{"formula": "calcium cadmium arsenide (CaCd₂As₂)", "sg": "P-3m1", "xc": "PET-MAD-S 1.6 (machine-learned potential)", "incompressibility [GPa]": 52}
{"formula": "B2 MnZn", "xc": "PET-OMat-S (machine-learned potential)", "incompressibility [GPa]": 85}
{"formula": "SiGe", "sg": "Imm2", "xc": "DFT-LDA", "incompressibility [GPa]": 85}
{"formula": "copper iron platinum fluoride (CuFePt₂F₁₂)", "sg": "P-1", "xc": "MACE-MPA-0 (machine-learned potential)", "incompressibility [GPa]": 35}
{"formula": "ZrSn2N4", "sg": "R3m", "xc": "GGA-PBEsol", "incompressibility [GPa]": 186}
{"formula": "Re-Ni-Zn compound ReNi₂Zn", "sg": "Pmmm", "xc": "GGA-PBE", "incompressibility [GPa]": 198}
{"formula": "tantalum phosphide (TaP)", "sg": "Fm-3m", "measured": "TaP (I41md): bulk modulus = 225 GPa (synchrotron XRD in a diamond anvil cell)", "xc": "r2SCAN meta-GGA", "incompressibility [GPa]": 195}
{"formula": "tungsten manganese cobalt phosphide (WMn₃Co₄P₄)", "sg": "Pm", "xc": "SevenNet-0 (machine-learned potential)", "incompressibility [GPa]": 151}
{"formula": "Zn", "sg": "Fmmm", "measured": "Zn (hcp, P63/mmc): bulk modulus = 72 GPa", "xc": "optB88-vdW", "incompressibility [GPa]": 57}
{"formula": "Ca₂H₂ClBr", "sg": "P4mm", "xc": "r²SCAN+D3(BJ)", "incompressibility [GPa]": 40}
{"formula": "Ti-Mo-Al-Sn compound Ti₄Mo₂AlSn", "sg": "R-3m", "xc": "SevenNet-l3i5 (machine-learned potential)", "incompressibility [GPa]": 147}
{"formula": "InAlPSb", "sg": "R3m", "xc": "r2SCAN meta-GGA", "incompressibility [GPa]": 61}
{"formula": "titanium tungsten carbide (TiWC₂)", "sg": "P4/mmm", "xc": "SevenNet-0 (machine-learned potential)", "incompressibility [GPa]": 343}
{"formula": "tantalum tungsten carbide (Ta₂WC₃)", "sg": "C2/m", "xc": "PET-OMAD-S (machine-learned potential)", "incompressibility [GPa]": 327}
{"formula": "VNbN2", "sg": "P3m1", "xc": "MACE-MPA-0 (machine-learned potential)", "remark": "doubtful: it relaxed to a cell whose proportions differ from the given one's by over 8%", "incompressibility [GPa]": 177}
{"formula": "scandium gallium aluminum oxide (Sc₂GaAlO₆)", "sg": "Cm", "xc": "MACE-MPA-0 (machine-learned potential)", "incompressibility [GPa]": 128}